Simulation summary

ZrCdCSe (space group P3m1), uniaxially strained by -2% along [0001] | PBE+D2 | cell volume per atom: 21.8 A^3/atom
magnesium zinc selenide MgZnSe2 (space group P63mc), pressurized to 4 GPa | DFT (LDA) | cell volume per atom: 22.2 A^3/atom
calcium palladium phosphide CaPd2P2 (space group I4/mmm) | DFT-PBEsol | cell volume per atom: 16.3 A^3/atom
tantalum nickel silicide Ta3Ni2Si (space group Fd-3m), pressurized to 7.5 GPa | DFT-PBEsol | cell volume per atom: 13.7 A^3/atom
MoWS2Se2 (space group P-6m2), (0001) in-plane biaxial strain of -3.6% | GFN1-xTB (tight binding) (remark: doubtful: it relaxed to a cell whose proportions differ from the given one's by over 8%) | cell volume per atom: 17.1 A^3/atom
hafnium(IV) silicate (space group Cmmm) | DFT-r2SCAN | cell volume per atom: 10.1 A^3/atom; vs experiment: HfSiO4 (I41/amd): volume 10.73 Å³/atom (diffraction)
tantalum niobium phosphide TaNbP2 (space group Imm2), (100) in-plane biaxial strain of +1% | WC | cell volume per atom: 15.8 A^3/atom
PdPtTe2 (space group P-3m1), at 3 GPa | revPBE | cell volume per atom: 22.5 A^3/atom